Formula	Symmetry	System	Method	Remark	Result	expt.
YNi4B	P6/mmm	at 2.5 GPa	DFT-LDA	-	theoretical Eg 0.00 eV	YNi4B (P6/mmm) at ambient pressure: band gap 0 eV (a metal, no gap)
TiZrNbN2	R3m	-	r2SCAN meta-GGA	-	atomic volume 12.7 Å³/atom	-
Rh	Fm-3m	-2% biaxial strain in the (110) plane	r2SCAN meta-GGA	-	average DOS within approximately ±0.2 eV of the Fermi level 1.219 states/eV per atom; average electron speed at the Fermi level 6.430 10⁵ m/s; ΔE vs. the undeformed cell 21.35 meV/atom; avg. in-plane stress (+ = tension) -12.76 GPa	-
CO2	Pbcn	under an applied pressure of 1.5 GPa	rVV10	doubtful: two programs disagree under rVV10	hole eff. mass (directional harmonic avg.) 2.514 m0	-
Ba2PbMoO6	I4/m	-	HSE06 hybrid DFT	-	heat of formation -2.25 eV atom⁻¹	-
MgTiBr6	R-3	-	r2SCAN meta-GGA	-	heat of formation -1.53 eV atom⁻¹	-
CoSn4	P4/nbm	-	PBEsol+DMFT	-	largest lasting magnetic moment of any d shell in the paramagnetic regime 0.124 μ_B; maximum instantaneous local moment of a d shell 1.361 μ_B; ratio of the quasiparticle effective mass to the band mass 1.187	-
CoNi2	Cmcm	-	GGA-PBEsol	-	K0 234 GPa	-
GeHfO3	R3m	-	r2SCAN0	-	theoretical min. direct gap 5.749 eV	-
ordered TiMnCoGa0.5Al0.5	P-4m2	-	DFT-LDA	-	orbital magnetic moment μL of the most magnetic species 0.045 μ_B; Voigt-Reuss-Hill Poisson ratio ν_VRH 0.286; polycrystalline longitudinal sound velocity 6.923 km/s; polycrystalline shear wave velocity 3.788 km/s; Debye temperature ΘD from the average sound velocity 553.7 K	-
Ti3N2O	C2/m	with the lattice vectors of Ti3C2O	r2SCAN+D3(BJ)-ATM	-	theoretical Eg 0.00 eV	-
Hf7Mn2	C2/m	-	r2SCAN meta-GGA	-	heat of formation 0.01 eV atom⁻¹	-
SrWF6	C2/m	-	r2SCAN meta-GGA	doubtful: it relaxed to a cell whose proportions differ from the given one's by over 8%	atomic volume 14.1 Å³/atom	-
RhFeBi2O8	Cmmm	-	HSE06 hybrid DFT	-	net magnetization 0.42 Bohr magnetons per atom	-
Ba3MoSe6	C2/m	-	DFT-LDA	-	average DOS within approximately ±0.2 eV of the Fermi level 0.404 states/eV per atom	-
Rh3Ni4	C2/m	-	GGA-PBEsol	-	average DOS within approximately ±0.2 eV of the Fermi level 1.837 states/eV per atom	-
MgHg3Se2Te2	Cmm2	-	GW (G0W0 from HSE06)	-	theoretical min. direct gap 0.755 eV	-
Zr2Ta3Cr	R-3m	uniaxial [1-100] strain of -1.2%	WC	-	average DOS within approximately ±0.2 eV of the Fermi level 1.545 states/eV per atom	-
ordered Ge0.8Si0.2C	R3m	under an applied pressure of 8 GPa	rev-vdW-DF2	-	average DOS within approximately ±0.2 eV of the Fermi level 0.242 states/eV per atom	-
SrCF	C2/m	-	DFT-LDA	-	K0 70 GPa	-
TiRuAl5	P4/mmm	-3% biaxial strain in the (001) plane	DFT-LDA	-	theoretical Eg 0.00 eV	-
Sc4GaSeS2	P2/m	-	WC	-	average DOS within approximately ±0.2 eV of the Fermi level 0.428 states/eV per atom	-
ordered SnReSe2.5Te1.5	P3m1	under an applied pressure of 6 GPa	r2SCAN+rVV10	doubtful: the average over energy may be far from the value at the Fermi level itself, and can even change the other way	average DOS within approximately ±0.4 eV of the Fermi level 0.538 states/eV per atom	-
Cu3Mo13	Amm2	-	PET-OMAD-S (machine-learned potential)	-	atomic volume 14.7 Å³/atom	-